Simulation summary

monoclinic Mg2SOCl2 [C2] | rev-vdW-DF2 | cell volume per atom: 18.8 A^3/atom
hexagonal niobium pentachloride [P63/mmc] | r²SCAN+D3(BJ) (remark: doubtful: two programs disagree under rev-vdW-DF2) | cell volume per atom: 30.7 A^3/atom; vs experiment: NbCl5 (C2/m): volume = 26.88 Å³/atom (diffraction)
hexagonal Al9V2Sr [P6/mmm] | r²SCAN | cell volume per atom: 17.1 A^3/atom
ScSbS [P4/nmm] | r²SCAN | cell volume per atom: 21.8 A^3/atom
tetragonal Al5Ni3PtIr [P4mm] | r²SCAN | cell volume per atom: 12.6 A^3/atom
tetragonal GaCuPt2 [P4/mmm] | GGA-PBEsol | cell volume per atom: 13.8 A^3/atom
cubic lithium hexahydridoplatinate(IV) [Fm-3m], +2% uniaxial strain along [110] | vdW-DF-C09 | cell volume per atom: 8.2 A^3/atom
tetragonal ordered Sn0.25Ge0.75Se [I4/mmm] | PET-OMat-S (machine-learned potential) | cell volume per atom: 24.0 A^3/atom